First-principles data

PET-OMat-S (machine-learned potential) run on Pb7S3Se4 in C2/m, chlorine replacing sulfur (site 1 of 2), 1 out of 9 finished: substitution energy = -0.9 eV
DFT (PBEsol) run on NaNiSO4F in C2/c (remark: not the ground state) finished: maximum atom-resolved spin moment = 1.634 μ_B
rev-vdW-DF2 run on WRu3Si2 in P4/mmm, neutral missing tungsten atom, periodic cell with 24 atoms finished: DOS within ~0.4 eV of EF = 0.494 states/eV per atom
DFT (PBEsol) run on SrNiAl2 in R-3m, (11-20)-oriented surface, film 12.5 angstroms in thickness finished: DOS within ~0.2 eV of EF = 0.757 states/eV per atom
vdW-DF-C09 run on ordered Rb0.5Li0.5Cl in P4/nmm finished: calculated width of the largest electronic gap close to EF = 5.042 eV, calculated energy separation between the highest filled and lowest empty states = 5.042 eV
r²SCAN+SOC run on ZrTiN2 in I41/amd, neutral N vacancy, 32-atom cell finished: DOS within ~0.4 eV of EF = 0.417 states/eV per atom
DFT (PBEsol) run on ZrPdSb in Pnma, (001) surface, 7.9 Å film finished: workfunction = 3.8 eV
PET-MAD-S 1.6 (machine-learned potential) run on PtAl4Ge in P4/mmm finished: E_form = -0.5 eV per atom
DFT (PBEsol) run on LiCa5Zn5Sn in Imm2 (remark: doubtful: the cell and its end members may not have kept one structure) finished: E_mix (ref. Ca6Zn5Sn and Li6Zn5Sn, both Immm) = 23.65 meV atom⁻¹
MS-B86bl run on CdI2 in P-3m1, In substituting for Cd (site 3 of 3), 1 in 12 (remark: doubtful: it includes the strain energy of another functional's geometry) finished: substitution energy = 0.7 eV
DFT (PBEsol) run on AgCNS in C2/c finished: calculated width of the largest electronic gap close to EF = 2.217 eV, calculated energy separation between the highest filled and lowest empty states = 2.217 eV [expt.: AgCNS (C2/c): band gap = 3.4 eV (powder, nanostructure, diffuse reflectance)]
DFT (r2SCAN) run on Hf3Mn2Pd in P4/mmm, (110)-oriented surface, film 9.0 angstroms in thickness finished: net spin moment = 0.8 Bohr magnetons per atom
BEEF-vdW run on PtPd3Ni4 in C2/m, gold replacing palladium (next to 8 Ni and 4 Pd), 1 out of 12 finished: DOS within ~0.4 eV of EF = 1.463 states/eV per atom, total spin moment per cell = 16.2 μ_B, maximum atom-resolved spin moment = 0.762 μ_B
hybrid DFT (HSE06) run on RhCoCuAl3 in C2, gold replacing rhodium, 1 out of 4 finished: substitution energy = 2.2 eV
r²SCAN+D3(BJ) run on VMo2NbSe8 in P-6m2, chlorine replacing selenium (site 4 of 4), 1 out of 24 (remark: doubtful: a missing or small moment may come from starting with too little spin, or none) finished: DOS within ~0.4 eV of EF = 0.260 states/eV per atom, degree of spin polarisation around EF = -1.67 %, total spin moment per cell = 3.015 μ_B
DFT (r2SCAN) run on RhAuIn4 in P4/mmm, (101)-oriented surface, film 11.1 angstroms in thickness finished: workfunction = 4.1 eV
PBEsol+DMFT run on MnPtAl in P63/mmc, (11-20) surface, 4.3 Å film finished: largest long-lived d-shell local moment in the paramagnetic state = 3.741 μ_B, maximum instantaneous local moment of a d shell = 3.853 μ_B
PBEsol+SOC run on NiAu8 in I4/mmm, (001)-oriented surface, film 4.0 angstroms in thickness (remark: doubtful) finished: DOS within ~0.2 eV of EF = 0.594 states/eV per atom
DFT (r2SCAN) run on Y2Rh5P2 in P4/mmm, neutral missing rhodium atom (14-fold site), relative to the pure elements, supercell of 36 atoms finished: formation energy = 1.4 eV
vdW-DF-C09 run on HfZrMoO6 in Cm finished: net spin moment = 0.2 Bohr magnetons per atom
hybrid DFT (HSE06) run on CdSiPAs in I212121, bismuth replacing arsenic, Bi doping level: 25% finished: calculated width of the largest electronic gap close to EF = 1.412 eV, calculated energy separation between the highest filled and lowest empty states = 1.412 eV
DFT (PBEsol) run on Gd3AlO6 in Cmc21, neutral copper interstitial, periodic cell with 40 atoms finished: displacement d_max of the most displaced host atom = 0.254 Å
WC run on Ba2SrWO6 in C2/m, (010) surface, 6.0 Å film finished: E_vac − E_CBM = 1.1 eV
TM run on InGeS3, freestanding sheet finished: calculated width of the largest electronic gap close to EF = 2.120 eV, calculated energy separation between the highest filled and lowest empty states = 2.120 eV
DFT (PBEsol) run on Ca6NiAs2 in P-62m finished: bulk modulus = 42 GPa
DFT (r2SCAN) run on FeRhAl2 in P4/mmm, (110)-oriented surface, film 8.2 angstroms in thickness finished: DOS within ~0.2 eV of EF = 0.432 states/eV per atom, degree of spin polarisation around EF = -0.15 %, maximum atom-resolved spin moment = 2.568 μ_B
MS-PBEl run on BaNi3Ga2 in P-1, Sr substituting for Ba, 1 in 4 (remark: doubtful: it includes the strain energy of another functional's geometry) finished: substitution energy = 0.0 eV
HISS+SOC run on YSO in Cmce, (110)-oriented surface, film 7.7 angstroms in thickness finished: calculated VBM–CBM gap = 3.5 eV
optB88-vdW run on Mg3Ga2SnO8 in Cm, neutral native tin interstitial, relative to the pure elements, supercell of 28 atoms (remark: doubtful: it includes the strain energy of another functional's geometry) finished: formation energy = 7.4 eV
DFT (PBEsol) run on Fe2Co3 in R-3m, (0001)-oriented surface, film 8.1 angstroms in thickness finished: mean nearest-neighbor separation = 2.327 Å, height difference between the highest and lowest nuclei in the film = 6.918 Å, shortest interatomic distance = 2.250 Å
hybrid DFT (HSE06) run on Na2TiTeO6 in R-3 finished: volume = 11 Å3/atom
DFT (r2SCAN) run on In3NSb2 in I-4m2, (100)-oriented surface, film 4.2 angstroms in thickness finished: DOS within ~0.2 eV of EF = 0.189 states/eV per atom